Simulation summary

Compound  Space group  Case  Functional  Remark  Result  observed
tetragonal CuGe2Pb3O6  P4mm  -  rSCAN  -  magnetic moment per atom 0.01 μ_B/atom  -
L12 TiZn3  -  -  PBE  -  C44 88.07 GPa; Poisson's ratio ν_H in the Hill approximation 0.284; longitudinal acoustic velocity (polycrystalline average) 5.149 km/s; speed of sound (shear waves, polycrystal) 2.828 km/s; θ_D from elastic constants 380.9 K  -
trigonal MgZn2S2Se  P3m1  -  PBEsol  -  lattice constant a 3.921 Å; cell length c 9.643 Å; calculated density 3.856 g/cm³; mean nearest-neighbor separation 2.355 Å  -
Ga4Al3As7  Cm  Cm order with 48% unlike pairs  r²SCAN  -  electron effective mass m* 0.09 m₀  -
CoAl3  Pm-3m  -2.4% uniaxial strain along [111]  SCAN  -  DOS within ~0.2 eV of E_F 0.338 states/eV per atom  -
rhombohedral Zr3Si3N8  R3  ε_[0001] = +1.6%, uniaxial  PBE  -  mean atomic volume 12.1 Å3/atom  -
trigonal Hg3SSeTe  P3m1  -  Stillinger-Weber (force field)  -  C44 16.25 GPa; Poisson's ratio ν_H in the Hill approximation 0.351; longitudinal acoustic velocity (polycrystalline average) 3.002 km/s; speed of sound (shear waves, polycrystal) 1.437 km/s; θ_D from elastic constants 157.1 K  -
orthorhombic ordered Sn0.5Si0.5O2  C2221  ε_[100] = +1.6%, uniaxial  PBE  -  lattice constant a 7.552 Å; b lattice parameter 7.407 Å; cell length c 7.554 Å; calculated density 3.313 g/cm³; mean nearest-neighbor separation 1.693 Å; minimum first-shell distance around Si 1.640 Å  -
orthorhombic Cd2MnSeTe2  Imm2  -3% biaxial (001) strain at constant perpendicular cell length  HSE06  -  magnetic moment per atom 0.83 μ_B/atom  -
monoclinic IrRhCo2  Cm  ε_[010] = +2%, uniaxial  optB88-vdW  -  DOS within ~0.2 eV of E_F 1.462 states/eV per atom; average Fermi velocity 3.083 10⁵ m/s; spin polarization near E_F -8.14 %; largest single-site spin moment (m_max) 1.124 μ_B  -
Fe2PtCo  I4/mmm  -  EAM (force field)  -  K_0 176 GPa  -
monoclinic Mg2HgIn2Bi  Pm  -  MACE-MPA-0 (machine-learned potential)  without LO-TO splitting  highest Γ-point phonon frequency 176 cm-1  -
rhombohedral Hf2Nb3C5  R-3m  -  MACE-MPA-0 (machine-learned potential)  -  C44 206.3 GPa; Poisson's ratio ν_H in the Hill approximation 0.247; longitudinal acoustic velocity (polycrystalline average) 7.543 km/s; speed of sound (shear waves, polycrystal) 4.370 km/s; θ_D from elastic constants 634.1 K  -
HfTaSe4  -  sheet  PBE  -  lowest ω_opt(Γ) (< 0 if imaginary) 63.11 cm-1  -
monoclinic Pb2ZrSnO6  Cm  -1.2% (001) biaxial strain  HSE06@PBE  -  calculated lowest direct bandgap 3.707 eV  -
MnAs  Pnma  -1.5% biaxial strain in the (001) plane, other dimensions held  PBEsol  doubtful  strain energy 6.948 meV atom⁻¹  -
Sr2TiSnO6  P4/mmm  -  PBEsol  -  enthalpy of formation -2.79 eV per atom  -
tetragonal Fe5Co2PdNi2  P4/mmm  ε_[001] = -0.75%, uniaxial  PBE  -  calculated band gap 0.00 eV  -
ZrSnS4  -  sheet, at the lattice parameters of ZrSnSe4  HSE06  -  CBM depth below vacuum 6.01 eV  -
rhombohedral diantimony tritelluride (Sb2Te3)  R-3m  at a pressure of 2 GPa  PBE0  -  calculated band gap 0.33 eV  Sb2Te3 (R-3m) at ambient pressure: band gap = 0.3 eV (300 K)
alpha-manganese monotelluride  -  ε_[0001] = -3%, uniaxial  PBE  -  calculated band gap 0.00 eV  unstrained MnTe (hexagonal, P63/mmc): optical gap = 1.25 eV (300 K, optical absorption and reflection)
AlBN2  C2/m  -  rev-vdW-DF2  -  minimum first-shell distance around N 1.423 Å; largest N–ligand distance in the first coordination shell 1.553 Å  -
monoclinic In6Se7  P21/m  -1.5% (100) biaxial strain  PET-MAD-S 1.6 (machine-learned potential)  -  mean atomic volume 25.8 Å3/atom  unstrained In6Se7 (P21): volume = 25.55 Å³/atom (diffraction)
Mg2PtAg  P4/mmm  -  PBEsol  -  lattice constant a 3.057 Å; cell length c 7.080 Å; calculated density 8.822 g/cm³; mean nearest-neighbor separation 2.754 Å; minimum first-shell distance around Mg 2.712 Å; largest Mg–ligand distance in the first coordination shell 3.276 Å  -
chalcopyrite copper indium disulfide  I-42d  -  PBEsol  -  mean atomic volume 20.8 Å3/atom  volume = 21.22 Å³/atom (diffraction)
HfTi3Si4  Pm  -4.5% uniaxial strain along [100], other dimensions held  PBEsol  -  mean nearest-neighbor separation 2.443 Å; minimum first-shell distance around Hf 2.530 Å; largest Hf–ligand distance in the first coordination shell 2.764 Å  -
trigonal ordered In0.5Ga0.5Se0.5Te0.5  P3m1  -  PBEsol  -  calculated density 5.396 g/cm³; mean nearest-neighbor separation 2.749 Å; lattice constant a 4.867 Å; cell length c 5.865 Å; mean In-site bond distance (CN = 4) 2.839 Å  -
tetragonal CeRu2Si2  I4/mmm  -  PBE  -  lowest ω_opt(Γ) (< 0 if imaginary) 114.1 cm-1  -
trigonal CaMgTe2  P3m1  +3.6% biaxial (0001) strain at constant perpendicular cell length  PBEsol  without LO-TO splitting  highest Γ-point phonon frequency 225 cm-1  -
V2NiGaN  P4/mmm  -  PBE  -  DOS within ~0.2 eV of E_F 0.566 states/eV per atom  -
hexagonal Ti2Sn  P63/mmc  -  RPBE  doubtful  DOS within ~0.2 eV of E_F 0.573 states/eV per atom  -
tetragonal TiWAl6  P4/mmm  -  PET-MAD-S 1.6 (machine-learned potential)  without LO-TO splitting  highest Γ-point phonon frequency 382 cm-1  -